At the PBEsol level, the Ir2AlSi2 (10-10) surface (space group #164) (10.7 Å thin film) shows a work function φ of 4.96 eV. At the SevenNet-0+D3(BJ) (machine-learned potential) level, the layered alpha-LiAlO2 (11-20) surface (9.8 Å thin film) shows a specific surface energy of 2.41 J m-2. According to HSE06, a nanosheet of SnSSe (space group #156) (layer number N = 1) (remark: doubtful) has an ionization potential of 6.83 eV. According to PBEsol, InAlNSb (space group #156) (remark: without LO-TO splitting) has a highest phonon wavenumber at q = 0 (without LO–TO splitting) of 650 cm-1. Experiment gives undoped CuScO2 (3-layer polytype, R-3m) an optical gap of 3.88 eV (powder, UV-vis absorption spectra). According to PBE, a V_Cu^{×} center in 3R-CuScO2 (simulation box of 28 atoms) has a theoretical widest DOS gap near the Fermi level E_F of 2.526 eV and a theoretical E_gap (HOMO-LUMO) of 0.000 eV. According to PBE, Co3Cu2 (space group C2/m) has an electronic density of states near the Fermi level (within about 0.2 eV) of 0.988 states/eV per atom, a spin polarization ratio near the Fermi energy of -68.50 % and a largest single-site spin moment (m_max) of 1.613 μ_B. According to rev-vdW-DF2, a nanosheet of GeSb2STe3 (space group #160) (layer number N = 1) (remark: doubtful) has an E_vac − E_CBM of 4.43 eV. As measured, SiC (P63mc) has a band gap of 3.2 eV (2H). At the HSE06@PBE level, wurtzite SiC shows a theoretical electronic band gap of 3.19 eV. At the PBEsol level, the (010) surface of AgInS2 (space group Pna21) (8.2 Å film) shows a specific surface energy of 0.39 J m-2. At the PBEsol level, the GdPd3 (111) surface (space group #221) (4.7 Å thin film) shows a work function φ of 3.93 eV. In the lab, bulk Cs2O (R-3m) shows a smallest direct gap of 2.2 eV (powder, 4.2 K, optical absorption). At the HSE06@PBE level, the Cs2O (11-20) surface (space group #166) (4.3 Å thin film) shows a theoretical minimum vertical band gap of 1.957 eV. At the PBEsol level, ordered Hf0.5Zr0.5N (space group #59) shows an a of 3.143 Å, a cell parameter along the b axis of 5.415 Å, a unit-cell parameter c of 5.448 Å, a mass density of 10.67 g/cm3, a mean NN distance of 2.251 Å and a shortest interatomic distance of 2.241 Å.